When the V-Cr compound V2Cr3 [I4/mmm, No. 139] (-0.5% (110) biaxial strain) is calculated with HSE06 hybrid DFT, the V/N is 11.7 A^3/atom.

We ran LAK on the indium aluminum nitride InAlN2 [P3m1, No. 156] (+1% uniaxial deformation along [0001]) and found that its V/N is 13.3 A^3/atom.

When the calcium zinc oxide Ca3ZnO4 [Cmmm, No. 65] is calculated with PBEsol+U, the V/N is 12.5 A^3/atom.

We ran optB88-vdW on Ag2Cu3Zn [P4/mmm] and found that its V/N is 14.7 A^3/atom.

When Rh3Co [Pm-3m] is calculated with HISS (remark: doubtful), the V/N is 14.0 A^3/atom.

When the gallium aluminum nitride GaAl2N3 [I-4m2, No. 119] (+0.8% uniaxial deformation along [100]) is calculated with r2SCAN meta-GGA, the V/N is 10.8 A^3/atom.

When the thallium yttrium telluride TlYTe2 [R3m, No. 160] is calculated with vdW-DF3-opt1, the V/N is 33.7 A^3/atom.

When the yttrium hafnium nitride Y3HfN4 [Cmmm, No. 65] is calculated with DFT (PBEsol), the V/N is 13.4 A^3/atom.

We ran optB88-vdW on Zr2TeSe [Imma] and found that its V/N is 24.9 A^3/atom.

When the Sr-Zn-Al compound Sr2Zn3Al5 [P-4m2, No. 115] is calculated with WC, the V/N is 20.6 A^3/atom.

When the scandium tin arsenide Sc2SnAs [R-3m, No. 166] is calculated with r2SCAN meta-GGA, the V/N is 22.7 A^3/atom.

When B2SiGe3P2 [C2, No. 5] is calculated with MS-PBEl, the V/N is 16.5 A^3/atom.

When SnSi6C2Ge5 [R3m, No. 160] is calculated with r2SCAN meta-GGA, the V/N is 18.9 A^3/atom.

We ran DFT-LDA on Ag2In2SeS3 [C2, No. 5] (+1.5% (001) biaxial strain) and found that its V/N is 24.3 A^3/atom.

We ran r²SCAN+D3(BJ) on Zr2S3Se [P3m1, No. 156] and found that its V/N is 23.3 A^3/atom.

When anatase TiO2 [I41/amd, No. 141] is calculated with DFT (PBEsol), the V/N is 11.3 A^3/atom. As measured, it has a volume of 11.17 Å³/atom (diffraction).